{"compound": "W2Nb", "space_group": "Cmcm", "method": "optB86b-vdW", "mean density of states in a window of roughly ±0.2 eV centred on EF [states/eV per atom]": 0.419}
{"compound": "MnP-type WP", "space_group": "Pnma", "system": "+2% biaxial strain in the (010) plane", "method": "PBEsol", "atomic volume [A^3/atom]": 14.6, "observed": "unstrained WP (Pnma): volume 14.39 Å³/atom (diffraction)"}
{"compound": "CNNb2Ta2", "space_group": "#156", "system": "biaxial ε∥ = -2%, (0001) plane", "method": "r2SCAN+SOC", "mean density of states in a window of roughly ±0.2 eV centred on EF [states/eV per atom]": 0.411, "total energy per atom referenced to zero strain [meV per atom]": 16.85, "mean biaxial stress (tension positive) [GPa]": -10.06}
{"compound": "orthorhombic LaO4Ta", "system": "biaxial ε∥ = +1.5%, (100) plane", "method": "PBEsol", "atomic volume [A^3/atom]": 13.8, "observed": "unstrained LaO4Ta (Cmc21): volume 13.72 Å³/atom (diffraction)"}
{"compound": "GeHf2Nb", "space_group": "#123", "method": "PBEsol", "c13 [GPa]": 96.05, "c33 [GPa]": 226.3, "c44 [GPa]": 73.30, "direction-averaged Drude plasma frequency [eV]": 4.279, "in-plane Drude plasma frequency [eV]": 4.536, "direction-averaged ρλ [10⁻¹⁶ Ω m²]": 11.77}
{"compound": "Cl4Cu2Zn", "space_group": "#111", "method": "r2SCAN+D3(BJ)", "lowest ω_opt(Γ) (< 0 if imaginary) [1/cm]": 45.51, "average ε∞": 3.730, "long-wavelength refractive index n∞ averaged over polarisation directions": 1.931}
{"compound": "LuMnNO", "space_group": "#123", "method": "WC", "remark": "not the ground state", "theoretical E_gap [eV]": 0.00}
{"compound": "Ba3NiO4", "space_group": "#167", "method": "r2SCAN", "net magnetic moment μ [μB/atom]": 0.25}
{"compound": "BaClF", "space_group": "#187", "method": "r2SCAN-L", "atomic volume [A^3/atom]": 24.4, "observed": "BaClF (P4/nmm): volume 23.56 Å³/atom (diffraction)"}
{"compound": "AsB4P2Sb", "space_group": "#25", "method": "PET-MAD-S 1.6 (machine-learned potential)", "remark": "without LO-TO splitting", "ω_max(Γ) [1/cm]": 746}
{"compound": "HfSe3Te3Zr2", "space_group": "#156", "system": "at a pressure of 1.5 GPa", "method": "rVV10", "mean density of states in a window of roughly ±0.2 eV centred on EF [states/eV per atom]": 0.270}
{"compound": "AgLa2Sn", "space_group": "#225", "method": "HSE06", "remark": "doubtful: it includes the strain energy of another functional's geometry", "formation energy from the elements [eV per atom]": -0.63}